{"formula": "rock-salt SnTe", "sg": "Fm-3m", "case": "Mg substituting for Sn, 1 in 16", "xc": "HSE06", "remark": "doubtful: it includes the strain energy of another functional's geometry", "energy of substitution [eV]": -1.21}
{"formula": "HfTi2Si2", "sg": "P4/mbm, No. 127", "case": "neutral Hf antisite on the Ti site (Hf_Ti), 30-atom supercell, referenced to the pure elements", "xc": "r²SCAN+SOC", "remark": "doubtful: it includes the strain energy of another functional's geometry", "formation energy E_f [eV]": 0.05}
{"formula": "ScAl2", "sg": "P63/mmc, No. 194", "case": "Ta substituting for Sc (Ta_Sc), 1 in every 12 substituted", "xc": "MACE-MPA-0 (machine-learned potential)", "energy of substitution [eV]": 1.10}
{"formula": "CdHg4Zn3Te8", "sg": "Cm", "case": "Au substituting for Hg (site 1 of 4), 1 in 12", "xc": "r²SCAN", "energy of substitution [eV]": 0.62}
{"formula": "La4FeCo3Sn4N4", "sg": "I-42m", "xc": "SOGGA", "remark": "doubtful: it includes the strain energy of another functional's geometry", "enthalpy of mixing ΔH_mix from the P4/nmm end members LaCoSnN and LaFeSnN [meV per atom]": 4.824}
{"formula": "Ag3AuIn4O8", "sg": "R-3m, No. 166", "xc": "mBJ", "remark": "doubtful", "reciprocal of the direction-averaged inverse hole effective mass [m0]": 1.037}
{"formula": "HfNi7Mn8", "sg": "Fd-3m", "case": "far pair", "xc": "r²SCAN", "shortest Hf···Hf pair distance d_min [angstrom]": 5.118}
{"formula": "ordered Hg0.25Zn0.75S0.75Te0.25", "sg": "P3m1, No. 156", "xc": "EV93", "reciprocal of the direction-averaged inverse hole effective mass [m0]": 0.304}
{"formula": "MgBeSn2As4", "sg": "I-4", "xc": "PBEsol", "conduction-band effective mass [m0]": 0.06}
{"formula": "CdAt3", "sg": "C2, No. 5", "case": "neutral At monovacancy (V_At) (site 1 of 4), calculated in a cell of 32 atoms", "xc": "r²SCAN+D3(BJ)", "cell spin magnetic moment [μ_B]": 1, "maximum site-projected spin moment [μ_B]": 0.146}
{"formula": "HfTaS2Se2", "sg": "P-3m1, No. 164", "xc": "optPBE-vdW", "mean density of states in a window of roughly ±0.4 eV centred on EF [states/eV per atom]": 0.342}
{"formula": "ordered W0.2Mo0.8SSe", "sg": "Cm, No. 8", "xc": "r²SCAN+D3(BJ)", "cell parameter a [angstrom]": 15.78, "b-axis length [angstrom]": 3.239, "cell parameter along the c axis [angstrom]": 11.29, "density [g cm⁻³]": 6.466, "mean NN distance [angstrom]": 2.438, "β angle of the conventional unit cell [°]": 92.09}
{"formula": "Ca2LaY", "sg": "P4mm, No. 99", "xc": "r²SCAN+SOC", "remark": "doubtful: it includes the strain energy of another functional's geometry", "formation energy [eV per atom]": 0.05}
{"formula": "Zr3CrSe6", "sg": "R-3, No. 148", "case": "W substituting for Zr (W_Zr) (site 2 of 2), 1 in every 9 substituted", "xc": "HSE06", "cell spin magnetic moment [μ_B]": 10.26, "maximum site-projected spin moment [μ_B]": 3.880}
{"formula": "HfTiNbSi6(110)", "sg": "Imm2, No. 44", "case": "4.6 Å thick film", "xc": "PET-OMat-S (machine-learned potential)", "γ_surf [J m⁻²]": 1.23}
{"formula": "Sr2HfS4", "sg": "Pbam", "xc": "PBEsol", "formation energy [eV per atom]": -1.95}
{"formula": "Au3Cu5Sn8", "sg": "P-3m1", "case": "neutral H interstitial, 48-atom cell", "xc": "HISS", "mean density of states in a window of roughly ±0.4 eV centred on EF [states/eV per atom]": 0.268}
{"formula": "Sc2Pd5Al", "sg": "Pbam", "case": "Co substituting for Pd (next to 2 Al, 7 Pd and 4 Sc), 1 in 20", "xc": "MACE-MPA-0 (machine-learned potential)", "energy of substitution [eV]": 1.37}
{"formula": "NaAgF4", "sg": "I4/mcm, No. 140", "case": "neutral Na antisite on the Ag site (Na_Ag), calculated in a cell of 24 atoms", "xc": "DD-PBE0", "remark": "doubtful: the cell, or its vacuum, may be too small for this result", "calculated electronic gap between occupied and empty levels [eV]": 1.421}
{"formula": "MnCo2Al", "sg": "Fm-3m, No. 225", "xc": "N12", "mean density of states in a window of roughly ±0.4 eV centred on EF [states/eV per atom]": 0.683, "electron spin polarization in an energy window around EF [%]": 69.69, "maximum site-projected spin moment [μ_B]": 2.520}
{"formula": "CaF2-type platinum dialuminide", "case": "Ag substituting for Pt (Ag_Pt), 1 in every 8 substituted", "xc": "PBEsol", "mean density of states in a window of roughly ±0.4 eV centred on EF [states/eV per atom]": 0.381}
{"formula": "ScZr3O", "sg": "R-3m, No. 166", "xc": "r²SCAN", "mean density of states in a window of roughly ±0.4 eV centred on EF [states/eV per atom]": 0.905}
{"formula": "MnRhCoGe", "sg": "F-43m, No. 216", "case": "Zn substituting for Rh (Zn_Rh), 1 in every 8 substituted", "xc": "PET-OMat-S (machine-learned potential)", "energy of substitution [eV]": 1.61}
{"formula": "Sc6Ru5Fe", "sg": "Immm, No. 71", "xc": "PBEsol", "mean density of states in a window of roughly ±0.4 eV centred on EF [states/eV per atom]": 0.944, "electron spin polarization in an energy window around EF [%]": -31.02, "maximum site-projected spin moment [μ_B]": 1.911}
{"formula": "ordered Sb2Se1.5Te1.5", "sg": "Immm, No. 71", "xc": "BLYP", "mean density of states in a window of roughly ±0.2 eV centred on EF [states/eV per atom]": 0.523}
{"formula": "Mn3Co", "case": "(0001) film, about 8 Å thick", "xc": "HSE06", "calculated energy gap [eV]": 0.00}
{"formula": "spinel magnesium indium selenide", "case": "neutral In antisite on the Mg site (In_Mg), 28-atom supercell, referenced to the pure elements", "xc": "r²SCAN+D3(BJ)-ATM", "formation energy E_f [eV]": 2.11}
{"formula": "zirconium diselenide", "sg": "P-6m2, No. 187", "case": "free-standing 2D crystal, 3 monolayers", "xc": "rev-vdW-DF2", "remark": "doubtful", "WF [eV]": 5.81, "measured": "ZrSe2 (P-3m1): work function 5.22 eV (single crystal, (001) face, photoemission)"}
{"formula": "TiTaWAl", "case": "film, in (110) orientation,, approximately 12 Å thick, with Ag on the outermost Al sites", "xc": "WC", "mean density of states in a window of roughly ±0.2 eV centred on EF [states/eV per atom]": 0.728}
{"formula": "Ca3Ir4Ge4", "sg": "I-43m", "case": "neutral Ca vacancy, 33-atom cell, from the pure elements", "xc": "r²SCAN+SOC", "remark": "doubtful: it includes the strain energy of another functional's geometry", "formation energy E_f [eV]": 2.71}
{"formula": "ordered Mg0.4Cd0.2Zn0.4Se(11-20)", "sg": "R3m, No. 160", "case": "8.2 Å thick film", "xc": "HSE06", "calculated energy gap [eV]": 2.93}
{"formula": "In3Ga2Al3As8", "sg": "Cm", "case": "neutral As-on-Al antisite (site 2 of 3), 48-atom cell, from the pure elements", "xc": "HSE06", "remark": "doubtful: it includes the strain energy of another functional's geometry", "formation energy E_f [eV]": 2.58}